W2Se3S [Cm], +3% biaxial strain in the (100) plane by GW (G0W0 from PBE) -> theoretical Eg^dir 1.712 eV
BiMnO3 [R3] by PBE (remark: not the ground state) -> theoretical energy band gap 0.24 eV; vs expt.: BiMnO3 (monoclinic distorted perovskite, C2/c): band gap 0.9 eV (powder, soft X-ray emission and absorption)
InAgPdFe [F-43m], at 4 gigapascals by PBEsol (remark: without LO-TO splitting) -> ω_max(Γ) 184 cm-1
PbSn [R-3m], started as R3m by WC -> total-energy difference E − E_P4/mmm -6.14 meV atom⁻¹
cubic SnTe by PBE -> volume per atom 33.5 A^3/atom; vs expt.: volume 31.55 Å³/atom (diffraction)
Co₃MgO₄ [Amm2] by MACE-MPA-0 (machine-learned potential) (remark: not the ground state) -> volume per atom 12.8 A^3/atom
ordered W₀.₅Mo₀.₅O₃ [Pm], (001) biaxial strain, ε = -1% by rev-vdW-DF2 -> volume per atom 12.7 A^3/atom
SnCdSSe [Pmm2] by PET-OMat-S (machine-learned potential) -> ΔEf -0.38 eV/atom
delafossite CuScO₂ [R-3m], uniaxially strained by +2.4% along [0001] by PBEsol -> average Poisson strain -0.847 %
TaKO₃ [Pm-3m], (001) biaxial strain, ε = -3.6% by GW (G0W0 from LDA) -> theoretical Eg^dir 4.382 eV; vs expt.: unstrained TaKO3 (Pm-3m): smallest direct gap 4.15 eV (295 K, spectroscopic ellipsometry)
Ni2GeSi [P21/m] by SCAN -> DOS near EF (about ±0.2 eV) 0.248 states/eV per atom
Al₂LuLaO₆ [P4/mmm] by PBE -> lattice parameter a 5.304 Å, c-axis length 3.733 Å, mass per unit volume 7.336 g cm⁻³, average nearest-neighbor distance 2.023 Å
ordered W₀.₇₅Mo₀.₂₅Se₁.₂₅Te₀.₇₅ [P3m1] by LAK (remark: doubtful: it includes the strain energy of another functional's geometry) -> ΔEf -0.30 eV/atom
Cd3MnAs2I2 [P3m1] by MACE-MPA-0 (machine-learned potential) -> ΔEf -0.23 eV/atom
CoLaS₃ [R3m], at 4.5 gigapascals by MACE-MPA-0 (machine-learned potential) -> volume per atom 17.4 A^3/atom
Hg₆SeS₂Te₃ [P31m] by HSE06 -> theoretical energy band gap 0.00 eV